Calculations on Cs<sub>2</sub>TeCl<sub>4</sub>Br<sub>2</sub> in I4/mmm with PBEsol yield a calculated maximum bandgap in the neighbourhood of the Fermi energy of 2.158 eV and a calculated energy of the lowest unoccupied state relative to the highest occupied state of 2.158 eV. With PBEsol, we obtain for Ti<sub>2</sub>TaC<sub>2</sub>N in P-3m1 a DOS near E<sub>F</sub> (about ±0.2 eV) of 0.343 states/eV per atom. With HSE06, we obtain for a neutral Al-site vacancy (VAl) (site 2 of 6) in Al<sub>6</sub>As<sub>5</sub>Sb in Pm (24-atom cell) a calculated energy of the lowest unoccupied state relative to the highest occupied state of 0.000 eV. Calculations on Au3Ga2Al in Pmmn with HSE06 (remark: doubtful: it includes the strain energy of another functional's geometry) yield a ΔE<sub>f</sub> of -0.25 eV per atom. Calculations on a neutral Ga-on-V antisite (site 2 of 2) in V3GaN in Cmcm (30-atom cell, from the pure elements) with PET-OMat-S (machine-learned potential) yield a formation energy of 2.16 eV. With MACE-MPA-0 (machine-learned potential), we obtain for Sc5RhAg4 in P4/mmm a compression modulus of 76 GPa. With HSE06, we obtain for P replacing S (PS) (next to 4 Zn) in HgZn<sub>2</sub>S<sub>2</sub>Se in R3m (1 in 8) (remark: doubtful) a calculated maximum bandgap in the neighbourhood of the Fermi energy of 1.192 eV, a net μ<sub>spin</sub> per cell of 0.000 Bohr magnetons and a maximum local spin moment of 0.000 Bohr magnetons. With r2SCAN, we obtain for a neutral Mg-site vacancy (VMg) in NiAs-type MgSe (36-atom cell) (remark: doubtful: the moment doesn't fit the electron count, so bands are partly filled on this k-mesh) a net μ<sub>spin</sub> per cell of 1.232 Bohr magnetons and a maximum local spin moment of 0.120 Bohr magnetons. With HSE06, we obtain for Hg replacing Zn (HgZn) (site 2 of 2) in Sr<sub>4</sub>Pd<sub>5</sub>Zn<sub>3</sub> in P-6m2 (1 in 9) a substitution energy E<sub>sub</sub> of -0.18 eV. Calculations on the (11-20) face of TiSe in P-6m2 (8.4 Å film) with HISS yield a DOS near E<sub>F</sub> (about ±0.2 eV) of 0.207 states/eV per atom. With r2SCAN, we obtain for a neutral Ge-site vacancy (VGe) (site 4 of 10) in SnGe<sub>10</sub>Si in Cm (36-atom cell, from the pure elements) (remark: doubtful) a formation energy of 2.51 eV. With HSE06, we obtain for the (001) face of scheelite ScVO<sub>4</sub> (10.6 Å film) a calculated minimum vertical band gap of 4.130 eV. In experiments on bulk ScVO4 (I41/amd), the optical gap is 3.49 eV (77 K, lowest band of the luminescence excitation spectrum).